- ZrHfCS [P63mc, hexagonal]: r2SCAN+SOC volume 15 Å³/atom
- GaIn2AsSb2 [P-4m2, tetragonal], pressure: 6 GPa: r2SCAN volume 28 Å³/atom
- GaAl2In3Sb6 [P31m, trigonal], +0.75% isotropic strain within the (0001) plane: HSE06 volume 32 Å³/atom
- Pd2SrRaO6 [P3m1, trigonal]: PET-MAD-S 1.6 (machine-learned potential) volume 15 Å³/atom
- AgGaZn5 [P4/mmm]: HSE06 volume 17 Å³/atom
- ZrRuCu2 [P4/mmm]: AM05 volume 14 Å³/atom
- Al2RhRu2Ta [P4mm, tetragonal]: PET-OMat-S (machine-learned potential) volume 15 Å³/atom
- Zr2Pt2PbSn [R3m]: r2SCAN volume 22 Å³/atom
- ordered Ga0.5Al0.5As0.5Sb0.5 [Pmc21, orthorhombic]: HSE06 volume 26 Å³/atom
- Ti4SiC2As [P-6m2, hexagonal]: HISS+SOC volume 13 Å³/atom
- Cd3ZnTe4 [Amm2], +3% uniaxial strain along [100]: r2SCAN+rVV10+SOC volume 33 Å³/atom
- Zn2Sn2PAs3 [C2]: r2SCAN volume 25 Å³/atom
- ZnY6GeN8 [P-42m, tetragonal]: PET-OMAD-S (machine-learned potential) volume 16 Å³/atom
- Ir2TaMg [I4/mmm, tetragonal]: rev-vdW-DF2 volume 15 Å³/atom
- Co2B (dicobalt boride) [I4/mcm, tetragonal], pressure: 8 GPa: HSE12s (remark: doubtful: it relaxed to a cell whose proportions differ from the given one's by over 8%) volume 9 Å³/atom; vs experiment: Co2B (I4/mcm) at ambient pressure: volume = 8.85 Å³/atom (diffraction)
- AlCdSbSe [R3m, rhombohedral], -2.4% isotropic strain within the (0001) plane: PET-OMat-S (machine-learned potential) volume 29 Å³/atom